Calculated properties

compound  symmetry  case  measured  functional  remark  result
β-BaFe$_2$S$_4$  -  neutral Ba monovacancy, 28-atom supercell  -  WC  -  total spin magnetic moment of the cell 0.003 μB; maximum atom-resolved spin moment 2.408 μB
ZrTe2  P-3m1  -  -  DFT (LDA)  -  density of electronic states g(E) within roughly 0.2 eV on either side of the Fermi level 0.343 states/eV per atom; mean Fermi speed 5.348 10⁵ m/s
cubic SrTiO3  Pm-3m  neutral Ti-on-Sr antisite, 40-atom cell  -  DFT (PBEsol)  -  total spin magnetic moment of the cell 1.994 μB; maximum atom-resolved spin moment 1.293 μB
tetragonal CrB  I41/amd  (110) surface, 4.1 Å film  -  DFT (LDA)  doubtful: it includes the strain energy of another functional's geometry  surface energy σ 3.53 J m⁻²
orthorhombic Ag$_3$CuNi$_2$Sn$_2$  Amm2, orthorhombic  -  -  DFT (PBE)  -  density of electronic states g(E) within roughly 0.4 eV on either side of the Fermi level 0.492 states/eV per atom
tetragonal LaCuOSe  P4/nmm, tetragonal  -  -  DFT (PBE)  doubtful: it includes the strain energy of another functional's geometry  E$_{form}$ -1.95 eV/atom
RuCoGeSi  P21  -  -  DFT (PBEsol)  -  closest atom–atom distance 2.330 Å
Cr$_2$Si$_2$TeS$_5$  -  nanosheet  -  DFT (LDA)  not the ground state  magnetic moment per atom 0.60 μ_B/atom
C14 Laves phase LuOs$_2$  -  -  -  PET-OMat-S (machine-learned potential)  -  E$_{form}$ -0.40 eV/atom
HgTe  F-43m  (110) surface, 11.5 Å film  bulk HgTe (F-43m): band gap 0 eV (a semimetal, at an unstated temperature)  r²SCAN+D3(BJ)  -  calculated direct band gap 0.720 eV
monoclinic Ag$_2$Cu$_3$Al$_5$  C2/m, monoclinic  -  -  DFT (PBEsol)  -  unit-cell parameter a 12.15 Å; lattice constant b 4.134 Å; lattice parameter c 7.242 Å; ρ 5.982 g/cm^3; mean distance to the closest neighbouring atom 2.493 Å; lattice parameter β (conventional cell) 124.3 degrees
inverse spinel Cd$_2$SnO$_4$  Imma, orthorhombic  P on the O site (next to 3 Cd and 1 Sn), 1 in every 16 substituted  -  DFT (r2SCAN)  -  calculated energy gap between occupied and unoccupied states 0.000 eV